- PbCu3V2O8Cl2 [Ibam]: DFT-r2SCAN (remark: without LO-TO splitting) highest phonon wavenumber at q = 0 (without LO–TO splitting) 889 cm-1
- hexagonal Cs3B6H12Se4Br [P63mc]: DFT-r2SCAN (remark: without LO-TO splitting) highest phonon wavenumber at q = 0 (without LO–TO splitting) 2547 cm-1
- monoclinic CsCrV2O7 [P2/c]: r2SCAN+U (remark: without LO-TO splitting) highest phonon wavenumber at q = 0 (without LO–TO splitting) 1035 cm-1
- rhombohedral Ru2O3F3 [R-3]: DFT-r2SCAN (remark: without LO-TO splitting) highest phonon wavenumber at q = 0 (without LO–TO splitting) 786 cm-1
- IrSbS4 [C2/m]: r2SCAN+rVV10 (remark: without LO-TO splitting) highest phonon wavenumber at q = 0 (without LO–TO splitting) 365 cm-1
- tetragonal SrV4O9 [P4/n]: PBEsol+U (remark: without LO-TO splitting) highest phonon wavenumber at q = 0 (without LO–TO splitting) 1020 cm-1
- KPO2F2 [Pnma]: DFT-r2SCAN (remark: without LO-TO splitting) highest phonon wavenumber at q = 0 (without LO–TO splitting) 1323 cm-1; vs measured: highest zone-centre phonon 1340 cm⁻¹ (infrared spectrum)
- AgSb2F11 [I4/mcm]: DFT-r2SCAN (remark: has imaginary modes; without LO-TO splitting) highest phonon wavenumber at q = 0 (without LO–TO splitting) 711 cm-1
- cubic Sr19In8N7 [Fm-3m]: r2SCAN+rVV10 (remark: has imaginary modes; without LO-TO splitting) highest phonon wavenumber at q = 0 (without LO–TO splitting) 461 cm-1
- Mg4CdS5 [P3m1]: DFT-r2SCAN (remark: without LO-TO splitting) highest phonon wavenumber at q = 0 (without LO–TO splitting) 416 cm-1
- monoclinic AgVO2F2 [P21/m]: DFT-r2SCAN (remark: has imaginary modes; without LO-TO splitting) highest phonon wavenumber at q = 0 (without LO–TO splitting) 1015 cm-1
- Na5Sn2 [R-3m]: DFT-r2SCAN (remark: without LO-TO splitting) highest phonon wavenumber at q = 0 (without LO–TO splitting) 182 cm-1